Simulation summary

PET-OMat-S (machine-learned potential) run on Nb₄MoC₂N₃ [R3̄m, #166], under 5 GPa finished: volume per atom = 10.8 Å3/atom
PBE+U run on Sr4Co3F14 [P-62m] finished: volume per atom = 14.2 Å3/atom
SevenNet-0+D3(BJ) (machine-learned potential) run on MgZn2O3 [P3m1], P3m1 order with 17% unlike pairs finished: volume per atom = 12.1 Å3/atom
DFT (PBEsol) run on Sn2C3Si3 [R3m] finished: volume per atom = 16.6 Å3/atom
DFT (PBE) run on SnCd₄S₃Te₂ [I4mm, #107], under 0.5 GPa finished: volume per atom = 25.0 Å3/atom
r2SCAN meta-GGA run on TaHfSr₂O₆ [P4/mmm, #123] finished: volume per atom = 13.5 Å3/atom
SevenNet-0+D3(BJ) (machine-learned potential) run on rutile HfO₂, +1% uniaxial deformation along [110] finished: volume per atom = 12.6 Å3/atom [expt.: unstrained HfO2 (P21/c): volume = 11.53 Å³/atom (diffraction)]
DFT (PBEsol) run on AlScN₂ [P4/mmm, #123] finished: volume per atom = 9.9 Å3/atom
DFT-LDA run on SnAsBr [P3m1] finished: volume per atom = 26.3 Å3/atom
DFT (PBEsol) run on AlTiGd₂O₆ [P4/mmm, #123] finished: volume per atom = 10.9 Å3/atom
DFT (PBE) run on Pd₃CoSi₈ [Pmmm, #47] finished: volume per atom = 15.4 Å3/atom
PET-OMat-S (machine-learned potential) run on FeCdSr₂O₄ [I4/mmm, #139] finished: volume per atom = 15.1 Å3/atom
DFT (PBE) run on MgHgSe₂ [P3m1, #156] finished: volume per atom = 28.8 Å3/atom
DFT (PBEsol) run on GaInN₂ [P3m1, #156] finished: volume per atom = 13.4 Å3/atom
r2SCAN meta-GGA run on SnAgLi₂ [Fm3̄m, #225] finished: volume per atom = 17.1 Å3/atom [expt.: volume = 17.68 Å³/atom (diffraction)]
DFT (PBE) run on Ru₂Cu₂AsSb [P4mm, #99] finished: volume per atom = 16.5 Å3/atom
rev-vdW-DF2 run on GeSn₂C₂ [Imm2, #44], under 1.5 GPa finished: volume per atom = 17.1 Å3/atom
r2SCAN+rVV10+SOC run on AuIn₂Cl₃ [P3̄m1, #164] finished: volume per atom = 26.9 Å3/atom
DFT-LDA run on HgCdSSe [R3m, #160], +0.8% uniaxial deformation along [0001] finished: volume per atom = 26.2 Å3/atom
r2SCAN meta-GGA run on AlIn₃N₄ [Pc, #7], -1% equibiaxial strain in (001) finished: volume per atom = 14.0 Å3/atom
MACE-MPA-0 (machine-learned potential) run on SnGe4 [R3m], -1.2% biaxial strain in the (010) plane finished: volume per atom = 25.2 Å3/atom
vdW-DF-C09 run on CdZnS2 [P3m1], +1% biaxial strain in the (10-10) plane finished: volume per atom = 22.5 Å3/atom
GFN1-xTB (tight binding) run on W₂S₃Se [Cm, #8], +2% equibiaxial strain in (100) finished: volume per atom = 17.9 Å3/atom
DFT (PBEsol) run on VTa₂C₃ [Immm, #71], -2.4% equibiaxial strain in (100) finished: volume per atom = 10.0 Å3/atom
rigid-ion Morse (force field) run on GeSiO₄ [C2, #5] finished: volume per atom = 17.6 Å3/atom
DFT-LDA run on InAlO3 [R-3c] finished: volume per atom = 9.7 Å3/atom
PET-OMat-S (machine-learned potential) run on CdPbSSe [R3m] finished: volume per atom = 33.1 Å3/atom
PET-OMat-S (machine-learned potential) run on TiNiO₃ [R3c, #161], -2% equibiaxial strain in (0001) finished: volume per atom = 10.2 Å3/atom [expt.: unstrained TiNiO3 (R-3): volume = 10.08 Å³/atom (diffraction)]
DFT (PBEsol) run on InN [F-43m] finished: volume per atom = 15.8 Å3/atom [expt.: InN (P63mc): volume = 15.39 Å³/atom (diffraction)]
PET-MAD-S 1.6 (machine-learned potential) run on L12 InPt₃ finished: volume per atom = 16.2 Å3/atom [expt.: volume = 15.86 Å³/atom (diffraction)]
r2SCAN meta-GGA run on BiNaSe₂ [P4/mmm, #123] finished: volume per atom = 25.8 Å3/atom
DFT (PBEsol) run on AlGaP₂ [P3m1, #156] finished: volume per atom = 20.6 Å3/atom